{"compound": "Cu3Sn", "space_group": "P6_3/mmc, hexagonal", "method": "DFT (r2SCAN)", "bulk modulus K [GPa]": 124, "experiment": "Cu3Sn (Pmmn): bulk modulus 113.8 GPa (ultrasonic pulse-echo)"}
{"compound": "B2 NdCd(111)/trigonal PtS2(0001)", "method": "r²SCAN+rVV10", "shortest interatomic distance across the interface [Å]": 2.64, "dipole-induced potential shift at the interface [eV]": -1.65}
{"compound": "rhombohedral CaCO3(10-14)/anosovite-type Ta3N5(001) heterojunction", "method": "r²SCAN+rVV10 with HSE06 band edges", "VBM of CaCO3 relative to Ta3N5 [eV]": -2.56, "CBM of CaCO3 relative to Ta3N5 [eV]": 2.33}
{"compound": "cubic ZnSe(110)/orthorhombic Bi2S3(100) heterojunction", "method": "r²SCAN+rVV10 with HSE06 band edges", "VBM of ZnSe relative to Bi2S3 [eV]": 0.630, "CBM of ZnSe relative to Bi2S3 [eV]": 1.35}
{"compound": "trigonal TiTe2(0001)/B1 NaI(100)", "method": "r²SCAN+rVV10", "remark": "this method failed a lab check: work of separation", "work of interfacial separation [J/m2]": 0.215}
{"compound": "fcc Cu(100) contact to cubic SrTiO3(100), coincidence cell 2", "method": "r²SCAN+rVV10 with HSE06 band edges", "remark": "this method failed a lab check: a barrier's change between two metals on one substrate", "n-type Schottky barrier [eV]": 0.254, "p-type Schottky barrier [eV]": 3.08}
{"compound": "LuPb gate electrode on amorphous Al2O3", "method": "DFT (r2SCAN)", "remark": "a learned potential made the glass; this method failed a lab check: effective work function on HfO₂", "effective work function (EWF) [eV]": 3.42}
{"compound": "GaAs0.6875P0.3125/GaAs heterostructure (substrate: GaAs(110))", "method": "HSE06 with spin–orbit coupling", "CBM of GaAs relative to GaAs0.6875P0.3125 [eV]": -0.101, "VBM of GaAs0.6875P0.3125 relative to GaAs [eV]": -0.0992, "calculated E_g(GaAs0.6875P0.3125) [eV]": 1.50, "calculated E_g(GaAs) [eV]": 1.30}